First-principles data

1. silver aluminum sulfide (#33): B3PW91 theoretical largest spacing between adjacent energy levels near the Fermi level 3.650 eV, theoretical energy gap between occupied and unoccupied states 3.650 eV [experiment: AgAlS2 (I-42d): band gap 3.13 eV (single crystal, room-temperature gap)]
2. magnesium hexafluorotitanate (#148), substitutional Sb impurity at the Ti site (Sb_Ti), 1 in 4: DD-r2SCANH theoretical largest spacing between adjacent energy levels near the Fermi level 5.423 eV, theoretical energy gap between occupied and unoccupied states 4.513 eV, net spin magnetic moment per cell 1 Bohr magnetons, largest local spin magnetic moment μ_spin 0.272 Bohr magnetons
3. YSeO3F (#14), substitutional S impurity at the Se site (S_Se), 1 in 4: HSE06 theoretical largest spacing between adjacent energy levels near the Fermi level 5.518 eV, theoretical energy gap between occupied and unoccupied states 5.518 eV
4. Hf2TiGeO8 (#3), neutral Ge-on-Hf antisite (Ge_Hf) (site 2 of 2), 36-atom cell: evGW0@r2SCAN theoretical largest spacing between adjacent energy levels near the Fermi level 5.667 eV, theoretical energy gap between occupied and unoccupied states 5.667 eV